Calculated properties

TiSi2C3 (P3m1)
functional: HSE06
theoretical largest gap near EF: 2.083 eV
theoretical energy gap between occupied and unoccupied states: 2.083 eV

willemite-II silicon nitride, N_i^×, 28-atom cell
functional: HSE06@PBE
theoretical largest gap near EF: 2.153 eV
theoretical energy gap between occupied and unoccupied states: 1.475 eV
cell spin magnetic moment: 1 μB
maximum local spin moment: 0.182 μB
expt.: undoped Si3N4 (amorphous): band gap = 5.0 eV (stoichiometric)

2H-SiC (P63mc)
functional: HSE06@PBE
theoretical largest gap near EF: 3.224 eV
theoretical energy gap between occupied and unoccupied states: 3.224 eV
expt.: band gap = 3.3 eV (2H, 298 K, indirect, approximate)

Ba2CuO2Cl (#166)
functional: PBEsol
theoretical largest gap near EF: 2.290 eV
theoretical energy gap between occupied and unoccupied states: 2.290 eV

α-quartz beryllium fluoride, Ga_Be, 1 in 9
functional: LDA
theoretical largest gap near EF: 3.733 eV
theoretical energy gap between occupied and unoccupied states: 0.565 eV

CaPbMo2O8 (#82), V_O^× (site 2 of 2), 24-atom cell
functional: r2SCAN+rVV10
theoretical largest gap near EF: 1.788 eV
theoretical energy gap between occupied and unoccupied states: 1.032 eV

ordered Hg0.5Zn0.5S0.75Se0.25 (#156), Zn_Hg^× (next to 1 S and 3 Se), 32-atom cell
functional: HSEsol
theoretical largest gap near EF: 0.782 eV
theoretical energy gap between occupied and unoccupied states: 0.782 eV

Sn2S3Se, sheet
functional: HSE03
theoretical largest gap near EF: 1.538 eV
theoretical energy gap between occupied and unoccupied states: 1.538 eV

ordered Ge1.5Si1.5N4 (#174)
functional: HSE06@PBE
theoretical largest gap near EF: 4.514 eV
theoretical energy gap between occupied and unoccupied states: 4.514 eV

ordered Al0.5Ga1.5O3 (#8), V_Ga^× (site 3 of 3), 30-atom cell
functional: PBEsol
theoretical largest gap near EF: 2.522 eV
theoretical energy gap between occupied and unoccupied states: 0.028 eV
expt.: Al0.5Ga1.5O3 (alloy, monoclinic beta, C2/m): band gap = 5.15 eV (film, XPS energy loss onset)

ScGa3O6 (#8)
functional: HSE06
theoretical largest gap near EF: 4.230 eV
theoretical energy gap between occupied and unoccupied states: 4.230 eV

TlGaSeTe (#160), Bi_Te, 1 in 7
functional: r2SCAN+rVV10
theoretical largest gap near EF: 0.233 eV
theoretical energy gap between occupied and unoccupied states: 0.000 eV

tantalum pentoxide (Ta2O5) (#65), V_O^× (site 3 of 3), 28-atom cell
functional: RPBE
theoretical largest gap near EF: 1.135 eV
theoretical energy gap between occupied and unoccupied states: 0.966 eV
expt.: Ta2O5 (phase not stated): band gap = 4.0 eV (n-type)

ordered Ge0.5Si2.5N4 (#82), V_Si^× (site 1 of 2), 28-atom cell
functional: PBE
theoretical largest gap near EF: 2.815 eV
theoretical energy gap between occupied and unoccupied states: 0.000 eV

GeSi2N4 (#9), Ge_Si^× (site 1 of 2), 28-atom cell
functional: HSE06@PBE
theoretical largest gap near EF: 4.620 eV
theoretical energy gap between occupied and unoccupied states: 4.620 eV

Hf3TiO8 (Fmm2), La substituting for Hf (4-fold site), 1 in 6
functional: PBEsol
theoretical largest gap near EF: 3.254 eV
theoretical energy gap between occupied and unoccupied states: 0.000 eV

molybdenum ditelluride (MoTe2), freestanding sheet
functional: LDA
theoretical largest gap near EF: 1.250 eV
theoretical energy gap between occupied and unoccupied states: 1.250 eV

ordered W0.5Mo0.5Se0.5Te1.5 (#156), V_Te^× (site 3 of 3), 24-atom cell
functional: PBE0@PBE
remark: doubtful
theoretical largest gap near EF: 1.231 eV

Al5GaN6 (#157), Cd_Al (site 2 of 2), 20% Cd
functional: PBEsol
theoretical largest gap near EF: 2.278 eV
theoretical energy gap between occupied and unoccupied states: 0.000 eV

SnBi2Te4, I_Te (6-fold site) in a sheet, 25% I
functional: r²SCAN
theoretical largest gap near EF: 0.941 eV
theoretical energy gap between occupied and unoccupied states: 0.000 eV

bismuth tellurochloride (BiTeCl) (#186), V_Te^×, under +1.6% of biaxial strain in the (0001) plane (on the ordered crystal's own axes), 24-atom cell
functional: HSE06
remark: doubtful
theoretical largest gap near EF: 1.146 eV
expt.: BiTeCl (P63mc): band gap = 0.77 eV (an absorption edge that doping may raise slightly, at 5 K, by infrared transmission, on thin flakes)

BP (R-3m)
functional: PW91
theoretical largest gap near EF: 0.838 eV
theoretical energy gap between occupied and unoccupied states: 0.838 eV
expt.: BP (adamantine, F-43m): band gap = 2.0 eV (300 K)

ordered Sn0.5GeSi1.5N4 (#5), Si_Ge^×, 28-atom cell
functional: LDA
theoretical largest gap near EF: 2.512 eV
theoretical energy gap between occupied and unoccupied states: 2.512 eV

ordered YTa0.5Nb0.5O4 (#5), P_O (site 4 of 4), 1 in 16
functional: HSE06@PBE
remark: doubtful
theoretical largest gap near EF: 1.232 eV

2H-tungsten diselenide, O_i^×, 24-atom cell
functional: GFN1-xTB (tight binding)
theoretical largest gap near EF: 0.862 eV
theoretical energy gap between occupied and unoccupied states: 0.862 eV
expt.: undoped WSe2 (layer-type, P63/mmc): band gap = 1.2 eV

InAlO3 (R32), S substituting for O (next to 2 Al and 2 In), 1 in 24
functional: r2SCAN+D3(BJ)
theoretical largest gap near EF: 2.683 eV
theoretical energy gap between occupied and unoccupied states: 2.683 eV

Pb4SnTe5 (#166), In_Pb (site 2 of 2), 8.33% In
functional: LAK
theoretical largest gap near EF: 0.540 eV
theoretical energy gap between occupied and unoccupied states: 0.000 eV
expt.: Pb0.8Sn0.2Te (alloy, Fm-3m): band gap = 0.21 eV (300 K, p-type, electrolyte contact, near-surface region, capacitance-voltage extrapolation)

lithium metatitanate (Li2TiO3) (#71), V_Ti^×, 30-atom cell
functional: r2SCANh
theoretical largest gap near EF: 3.048 eV
theoretical energy gap between occupied and unoccupied states: 0.000 eV
cell spin magnetic moment: 4 μB
maximum local spin moment: 0.501 μB

RuGeS (#31)
functional: PBEsol+U
theoretical largest gap near EF: 0.643 eV
theoretical energy gap between occupied and unoccupied states: 0.643 eV

ordered In0.5Ga1.5O3 (#8), N_O (site 6 of 6), 1 in 18
functional: HSE06@PBE
theoretical largest gap near EF: 3.301 eV
theoretical energy gap between occupied and unoccupied states: 3.301 eV
cell spin magnetic moment: 1 μB
maximum local spin moment: 0.307 μB
expt.: In0.5Ga1.5O3 (alloy): band gap = 4.55 eV (PLD film)

Al3GaN4 (Pm-3m), O substituting for N (next to 6 Al), 1 in 16
functional: PBEsol
theoretical largest gap near EF: 1.667 eV
theoretical energy gap between occupied and unoccupied states: 0.000 eV
expt.: Al3GaN4 (alloy, P63mc): band gap = 5.2 eV (film, doped, 295 K, photoluminescence)

yttrium niobate (YNbO4) (#4), Sr_Y, 1 in 4
functional: PBEsol
theoretical largest gap near EF: 2.470 eV
theoretical energy gap between occupied and unoccupied states: 0.000 eV
expt.: YNbO4 (C2/c): optical gap = 4.4 eV (at an unstated temperature, from Tauc plots of transmittance, on a single crystal)